{"compound": "Y₂CaO₂", "space_group": "I4/mmm, no. 139", "system": "(107) surface", "method": "r2SCAN+rVV10", "surface energy [J m⁻²]": 0.87}
{"compound": "perovskite TmLaO₃", "method": "DFT-HSE06", "remark": "4f moments left out", "total magnetic moment per atom [μB per atom]": 0.00}
{"compound": "HfSiO4", "space_group": "I41/amd", "system": "temperature: 300", "experiment": "thermal conductivity 11 W/(m K) (polycrystal, 295 K)", "method": "DFT-HSE06", "κL along c at 300 K (HSE06, phonon BTE) [W/m-K]": 22.22}
{"compound": "CdAlSbS", "space_group": "R3m", "method": "HSE06+D3", "formation enthalpy [eV per atom]": -0.51}